First-principles data

| formula | space group | case | expt. | theory | remark | result |
|---|---|---|---|---|---|---|
| wurtz-stannite Cu$_{2}$MnSiSe$_{4}$ | - | - | - | r2SCAN+rVV10 | - | maximum site-projected spin moment 4.388 μ_B |
| monoclinic MgSc$_{2}$TaN$_{4}$ | P2/m | W substitutional on Ta (W$_{Ta}$), 1 out of 4 | - | r2SCAN+SOC | - | N(E) within ~0.4 eV of E$_{F}$ 0.166 states/eV per atom |
| monoclinic GeSeTe | P2$_{1}$/m | - | - | rVV10 | without LO-TO splitting | maximum zone-center phonon frequency (no LO-TO splitting) 212 cm⁻¹ |
| AgCuCdSiTe4 | I-4 | Bi substituting for Si, 1 in 5 | - | r2SCAN+D4 | - | total spin moment per cell 0.962 μ_B; maximum site-projected spin moment 0.087 μ_B |
| RhCo4Ga5 | P4/mmm | - | - | HISS | doubtful | near-E$_{F}$ spin polarization -31.15 % |
| (0 1 0)-oriented orthorhombic Zr$_{6}$C$_{2}$O surface | Pnnm | slab thickness = 11.3 Å | - | LDA | - | N(E) within ~0.2 eV of E$_{F}$ 0.898 states/eV per atom |
| demicheleite-(Cl) (BiSCl) | Pnma | Pb substitutional on Bi (Pb$_{Bi}$), 1 out of 8 | - | r2SCAN+D3(BJ) | - | unit cell dimension a 7.963 angstrom; lattice parameter b 4.010 angstrom; lattice constant c 9.572 angstrom; ⟨d⟩ from the doped site to its 5 NNs 2.853 angstrom; ΔV/V (per-atom volumes) -0.957 % |
| (0 0 1)-oriented monoclinic SrP$_{2}$ surface | P2$_{1}$/c | slab thickness = 5.9 Å | - | r²SCAN | - | ionization energy 3.79 eV |
| tetragonal Ba$_{7}$Bi$_{3}$O$_{2}$ | I4/mmm | neutral B interstitial (B$_{i}$), 24-atom cell, chemical potentials of the pure elements | - | LDA | doubtful: it includes the strain energy of another functional's geometry | energy of formation 1.70 eV |
| HgZnSSe | Pm | (010) surface, 14.1 Å film | - | PET-MAD-S 1.6 (machine-learned potential) | - | surface energy 0.25 J/m² |
| tetragonal Ba$_{2}$Zn$_{4}$Ga$_{3}$Si | P$\bar{4}$m2 | - | - | HSE | - | N(E) within ~0.4 eV of E$_{F}$ 0.387 states/eV per atom |
| orthorhombic Zr$_{4}$Ni$_{3}$PdBi$_{4}$ | Fmm2 | - | - | r2SCAN+D3(BJ) | - | ρ 9.130 g cm⁻³; mean distance to the closest neighbouring atom 2.631 angstrom; unit cell dimension a 6.518 angstrom; lattice parameter b 8.243 angstrom; lattice constant c 20.08 angstrom; Ni–neighbour distance averaged over the 9 closest atoms 2.672 angstrom |
| Ca4InSnGe4 | P4/m | - | - | SevenNet-l3i5 (machine-learned potential) | - | E$_{form}$ -0.56 eV atom⁻¹ |
| Cu2CrSe4 | I-42m | - | - | HSE | - | calculated max. energy gap near E$_{F}$ 0.868 eV; calculated HOMO-LUMO energy gap ΔE$_{HL}$ 0.868 eV |
| trigonal ZrP$_{2}$O$_{6}$F$_{2}$ | P$\bar{3}$m1 | freestanding sheet, 2-layer | - | rev-vdW-DF2 | - | calculated direct band gap 4.251 eV |
| hexagonal ZnTe | P6$_{3}$mc | Hf substitutional on Zn (Hf$_{Zn}$), 1 out of 18 | ZnTe (P63mc): band gap 2.3 eV (nanostructure, micro-photoluminescence of single nanowires at room temperature) | GW (G0W0 from r2SCAN) | - | calculated max. energy gap near E$_{F}$ 1.835 eV; calculated HOMO-LUMO energy gap ΔE$_{HL}$ 0.365 eV |
| AlIn3B4Sb6As2 | Cm | - | - | rev-vdW-DF2 | - | mean atomic volume 24.1 Å³/atom |
| CoPdSb2 | P-3m1 | (10-10) surface, 13.7 Å film | - | r²SCAN | - | work function Φ 4.73 eV |
| (0 1 0)-oriented monoclinic Na$_{2}$HOBr surface | P2$_{1}$/m | slab thickness = 5.6 Å | - | HISS+SOC | - | calculated direct band gap 5.128 eV |
| rhombohedral In$_{2}$Ga$_{2}$BAs$_{5}$ | R3m | Si substitutional on As (Si$_{As}$) (next to 1 Ga and 3 In), 20% Si-doped | - | r²SCAN | - | N(E) within ~0.4 eV of E$_{F}$ 0.152 states/eV per atom |
| monoclinic NaLiMnBr$_{2}$Cl$_{2}$ | Pm | - | - | LDA | doubtful: it includes the strain energy of another functional's geometry | E$_{form}$ -1.45 eV atom⁻¹ |
| HfTiNi2 | R-3m | (11-20) surface, 6.2 Å film | - | GGA-PBEsol | - | N(E) within ~0.2 eV of E$_{F}$ 1.143 states/eV per atom |
| trigonal Ca$_{3}$STe$_{2}$ | P$\bar{3}$m1 | - | - | GGA-PBEsol | - | unit cell dimension a 4.286 angstrom; lattice constant c 10.59 angstrom |
| tetragonal MnIr$_{4}$Ga$_{3}$ | I4/mmm | - | - | r²SCAN | - | unit cell dimension a 4.278 angstrom; lattice constant c 12.11 angstrom |
| monoclinic V$_{2}$Ru$_{3}$Ir$_{3}$ | Pm | neutral Ru-on-vanadium antisite defect (Ru$_{V}$) (site 1 of 2), periodic cell with 32 atoms | - | BLYP | - | N(E) within ~0.4 eV of E$_{F}$ 0.851 states/eV per atom |
| MgSc2In | Fm-3m | neutral Mg vacancy, 32-atom cell | - | GGA-PBEsol | - | N(E) within ~0.4 eV of E$_{F}$ 0.848 states/eV per atom |
| orthorhombic Sc$_{3}$P$_{2}$ | Pnma | Sb substitutional on P (Sb$_{P}$) (7-fold site), 1 out of 16 | - | r2SCAN+D3(BJ)-ATM+SOC | doubtful: it includes the strain energy of another functional's geometry | energy of substitution 1.81 eV |
| monoclinic MgY$_{3}$Ni$_{8}$ | Cm | neutral vacancy on the Ni sublattice (V$_{Ni}$) (site 2 of 4), 36-atom cell, chemical potentials of the pure elements | - | r²SCAN | - | energy of formation 1.96 eV |
| monoclinic Hf$_{4}$Zr$_{3}$TiO$_{4}$ | Cm | - | - | r²SCAN | - | ρ 10.04 g cm⁻³; mean distance to the closest neighbouring atom 2.266 angstrom; unit cell dimension a 10.26 angstrom; lattice parameter b 6.394 angstrom; lattice constant c 7.549 angstrom; lattice angle β of the conventional cell 132.7 deg |
| MgYAuAg | - | (110)-oriented slab, roughly 7 Å in thickness, outermost Ag sites occupied by In | - | HSE | - | calculated bandgap 0.00 eV |
| (0 0 1)-oriented orthorhombic NiCuAl surface | Cmcm | slab thickness = 9.5 Å | - | r²SCAN | - | work function Φ 4.77 eV |
| hexagonal NiSn$_{3}$ | P6$_{3}$/m | - | - | HSE | doubtful: it includes the strain energy of another functional's geometry | E$_{form}$ -0.01 eV atom⁻¹ |